Within vdW-DF-C09, IrLa₄O₇ (space group No. 12) (-4.5% axial strain in the [010] direction) is found to have a computed energy band gap of 0.00 eV.
Within MN15-L, As₄GaIn₃ (space group No. 139) (under 2 GPa) is found to have a computed energy band gap of 0.00 eV. In experiments on As4GaIn3 (alloy, F-43m) at ambient pressure, the band gap is 0.57 eV (13 K, photoluminescence).
Within HSE, Nb4Ir4Ga2BiSb (space group I-4) is found to have a computed energy band gap of 1.04 eV.
Mo2Ir3Co3 (space group Pm) (+0.5% uniaxial strain along [100]) was studied in PET-OMat-S (machine-learned potential), where its total energy per atom referenced to zero strain equals 0.393 meV/atom and its longitudinal stress in uniaxial tension (+) or compression (−) equals 1.877 GPa.
Cu₄Ni₃Rh (space group No. 139) (under 20 GPa) was studied in vdW-DF, where its net magnetization equals 0.10 μB per atom.
Within r²SCAN+rVV10, CSe₂ (space group No. 136) (P = 2 GPa, starting from P41212) (remark: doubtful: it includes the strain energy of another functional's geometry) is found to have an enthalpy relative to the P42/mnm phase of -5.25 meV/atom.
Within r²SCAN, Ag₄Bi (space group No. 12) is found to have an elastic Debye temperature θ_D of 149.3 K.
Within PET-OMat-S (machine-learned potential), Cr₃NiP₄ (space group No. 8) is found to have an E_f of -0.50 eV per atom.
Within HSE06+D3, Cl (space group No. 64) (under 6 GPa) is found to have a volume of 21.2 Å³/atom. In experiments on Cl (Cmce) at ambient pressure, the volume is 27.53 Å³/atom (22 K, diffraction).
Within GGA-PBEsol, Mg₆SeTe₅ (space group No. 12) (applied [001]–[010] shear of +2.4%) is found to have a hole conductivity effective mass (directional harmonic mean) of 0.304 m0, a total energy per atom referenced to zero strain of 1.518 meV/atom and a τ_shear of 0.817 GPa.
Within r²SCAN+D3(BJ), MoNbS₆Ti (space group No. 156) ((0001) in-plane biaxial strain of -1%) is found to have a volume of 18.4 Å³/atom.
Within r²SCAN+D3(BJ), GeSeTe (space group P1) is found to have an electron effective mass of 0.41 m0.